Simulation summary

Within MACE-MPA-0 (machine-learned potential), Ag₂Cu₃NiSn₂ in Pm is found to have a shear modulus (Hill average) of 25.66 GPa and a Young's modulus (Hill average) of 70.51 GPa. Within DFT-PBEsol, ordered Cd₀.₇₅Zn₀.₂₅Se in Pm is found to have a computed band gap of 0.57 eV. Within PBEsol+U, Na₃Co₃GeO₈ in P2/m is found to have a mean electron effective mass of 1.04 m_e. Within DFT-PBE, ordered Hf₀.₅Ti₀.₅S₂ in Cmmm (+3% biaxial strain in the (001) plane) is found to have a longest distance from Ti to its first shell of neighbours of 2.607 Å and a strain normal to the (001) plane of -2.015 %. Experiment gives Ga2AlN3 (alloy, P63mc) a band gap of 4.09 eV (film, photoluminescence peak). Within GW (G₀W₀@LDA), Ga₂AlN₃ in P3m1 (+1% biaxial strain in the (0001) plane) is found to have a computed smallest direct gap of 3.577 eV. Sc2PBr in P4/mmm (at 4 GPa) was studied in DFT-PBEsol, where its density of states within about 0.2 eV of the Fermi level equals 1.129 states/eV per atom and its mean Fermi velocity equals 2.833 10⁵ m/s. rock-salt AgCl in Fm-3m (-3% biaxial strain in the (110) plane) was studied in DFT-PBEsol, where its energy relative to the unstrained cell equals 4.498 meV/atom and its mean in-plane stress, positive in tension equals -1.157 GPa. ZrTa₂Si₆ in C222 (-2.4% biaxial strain in the (010) plane) was studied in DFT-PBEsol, where its density of states within about 0.2 eV of the Fermi level equals 0.209 states/eV per atom. Within DFT-PBE, a nanosheet of MoSSe (+2% biaxial strain in its plane) is found to have an energy relative to the unstrained cell of 10.53 meV/atom and a mean in-plane stress, positive in tension of 2.765 N/m. Within DFT-PBEsol, AlSbP2I2 in P2/m is found to have a mean distance from the I site to its 4 nearest neighbours of 3.094 Å. GeBi₃SbTe₇ in P3m1 was studied in rev-vdW-DF2, where its lattice constant a equals 4.367 Å, its lattice constant c equals 23.97 Å, its density equals 7.190 g/cm³ and its mean distance to the nearest neighbour equals 3.065 Å. Al₃B₅N₈ in Cm (+2% uniaxial strain along [100], other dimensions held) was studied in HSE06@PBE, where its computed smallest direct gap equals 4.705 eV. RuIrO4 in P-421m (-3% biaxial strain in the (110) plane) was studied in MACE-MPA-0 (machine-learned potential), where its volume equals 10.6 Å³/atom. Within Stillinger-Weber (force field), ordered CdS₀.₃₇₅Te₀.₆₂₅ in P3m1 (-1% uniaxial strain along [0001]) is found to have a volume of 30.2 Å³/atom. Within SevenNet-0 (machine-learned potential), CuAu-ordered InGaSb2 in P-4m2 is found to have a volume of 33.3 Å³/atom. Within DFT (LDA), Sc₂Ge₂Te₅ in P3̄m1 (-2.4% biaxial strain in the (0001) plane) is found to have a computed smallest direct gap of 0.809 eV. In the lab, LaAs (Fm-3m) shows a bulk modulus of 92 GPa. rock-salt LaAs in Fm3̄m was studied in DFT-PBE, where its bulk modulus equals 67 GPa. Within DFT-PBE, Ba₂SrSn₃O₉ in P4/mmm is found to have a volume of 14.4 Å³/atom. Within DFT-PBEsol, Ru₇Ir₃ in P6̄m2 is found to have a density of states within about 0.2 eV of the Fermi level of 0.843 states/eV per atom. Sc2InN3 in Immm (+2.4% biaxial strain in the (001) plane) was studied in DFT (LDA), where its computed smallest direct gap equals 1.704 eV. Within DFT-r2SCAN, TiWAgCu₂ in I4mm is found to have a lattice constant a of 2.730 Å, a lattice constant c of 19.42 Å, a density of 10.71 g/cm³ and a mean distance to the nearest neighbour of 2.687 Å. Within rVV10, HfZr3O8 in I-42m (at 3 GPa) is found to have a computed smallest direct gap of 4.208 eV. Within PW91, Li₂NiZrO₄ in C2/m (-1.6% uniaxial strain along [010]) is found to have a net magnetic moment of 0.25 μB/atom. Within PET-OMat-S (machine-learned potential), Hf₂Ti₂NbN₅ in R3m is found to have a volume of 10.7 Å³/atom.